Calculated properties

Pt2Al3 in P-3m1, +2.4% uniaxial strain along [0001]; r²SCAN; calculated band-gap energy 0.0 eV
Sb3Se4 in P63/m; HSE; calculated band-gap energy 0.0 eV
TiHf3O2 in C2/m; r²SCAN+D3(BJ); near-Fermi-level density of states (DOS, window half-width ≈ 0.4 eV) 0.376 states/eV per atom
VTaO5 in Pmc21, ε_biax = +4.5% in the (001) plane; GGA-PBEsol; atomic volume 16 Å^3/atom [lab value: unstrained VTaO5 (Pnma): volume 16.19 Å³/atom (diffraction)]
InS in Pnnm, +3% uniaxial strain along [100]; HSE (remark: doubtful); direction-averaged hole mass mh (harmonic mean) 0.672 m_0
TiZrCaBaO6 in P4mm; HSE; calculated band-gap energy 3.1 eV
VMnPd6 in P4/mmm; GGA-PBEsol (remark: without LO-TO splitting); highest Γ-point phonon frequency 233 cm^-1
Cu3NiTi8 in P4/mmm; r²SCAN+rVV10; ΔEf -0.2 eV per atom